First-principles data

* Mn2Hg2SeTe3 (P3m1): MACE-MPA-0 (machine-learned potential) (remark: not the ground state) Voigt–Reuss–Hill shear modulus 12.64 GPa, E_Hill 34.25 GPa, C11 58.29 GPa, C12 34.93 GPa, C13 26.73 GPa, C33 61.23 GPa
* Sc4CuRuAg4 (Cmmm, no. 65): PET-OMat-S (machine-learned potential) volume per atom 18.2 Å3/atom
* YNbO4 (P2/c, no. 13): SevenNet-0+D3(BJ) (machine-learned potential) E_f -3.17 eV atom⁻¹
* spinel CdAl2O4: mBEEF E_f -2.69 eV atom⁻¹; vs experiment: formation enthalpy -1917 kJ/mol (298 K, Kubaschewski's thermochemical tables)
* Sc2RhNi (P4/mmm, no. 123): LDA electronic density of states near the Fermi level (within about 0.2 eV) 0.500 states/eV per atom, mean carrier speed at the Fermi energy 4.910 10⁵ m/s
* MgCdNb2S7 (C2, no. 5): MS1 E_f -0.79 eV atom⁻¹
* MnCo2Bi (Immm): r2SCAN cell parameter a 4.329 Å, lattice parameter b 4.334 Å, length of lattice vector c 6.125 Å, density 11.04 g/cm^3, average nearest-neighbor distance ⟨d_NN⟩ 2.651 Å, average distance between Co and its 8 nearest neighbours 2.652 Å
* Hg2Mg4SeTe5 (P3m1): r2SCANh calculated band gap 0.75 eV